Simulation summary

palladium(IV) oxide [P6<sub>3</sub>mc, hexagonal], +0.5% isotropic strain within the (0001) plane | r²SCAN+D3(BJ) (remark: without LO-TO splitting) | highest zone-center phonon frequency: 606 cm-1
Mo<sub>3</sub>B<sub>4</sub> [Immm, orthorhombic] | DFT-HSE06 | bulk modulus: 337 GPa
WPt3 [I4/mmm], at 5 GPa | EAM (force field) | lowest optical phonon at the zone centre (negative if imaginary): 94.92 cm⁻¹
TiV<sub>2</sub>Ru [F-43m, cubic] | vdW-DF-cx | formation energy: -0.3 eV/atom
PdAuNiSn<sub>2</sub> [P3m1, trigonal], +0.5% isotropic strain within the (10-10) plane | MACE-MPA-0 (machine-learned potential) | lowest optical phonon at the zone centre (negative if imaginary): 55.64 cm⁻¹
Ta2C [P-31m] | DFT-HSE06 | volume: 14 Å³/atom; vs lab value: Ta2C (P-3m1): volume = 13.77 Å³/atom (293 K, diffraction)
Rb<sub>5</sub>AuI<sub>4</sub> [I4/mmm, tetragonal], +1% isotropic strain within the (001) plane | DFT-HSE06 | calculated smallest direct gap: 3.530 eV
SrLi<sub>2</sub>SiSSe<sub>3</sub> [Cm, monoclinic] | DFT-r2SCAN | formation energy: -1.4 eV/atom
LaLuV2O8 [I-4m2], on the lattice of LuInV2O8 | HISS | lowest optical phonon at the zone centre (negative if imaginary): -129.9 cm⁻¹
BaSrMgAs2 [Cmc21], at 1 GPa | DFT-PBEsol (remark: without LO-TO splitting) | highest zone-center phonon frequency: 278 cm-1
HgBeZn2S4 [R3m] | DFT-PBEsol | mean electron effective mass: 0.16 m_e
CsKRb<sub>2</sub>Ag<sub>4</sub>Te<sub>4</sub> [I4mm, tetragonal] | DFT-PBEsol (remark: doubtful) | static dielectric constant: 12